DFT results

compound; space group; system; observed; functional; volume [A^3/atom]
CSi9; I-4m2, tetragonal; -; -; MACE-MPA-0 (machine-learned potential); 18.1
In2AsP; P-4m2; -; -; PBE; 28.1
CdMnSe2; Cm, monoclinic; uniaxial strain ε = +2.25% along [001]; -; PET-OMat-S (machine-learned potential); 27.9
wurtzite ZnO; P63mc; -; volume 11.90 Å³/atom (298 K, diffraction); LDA; 11.4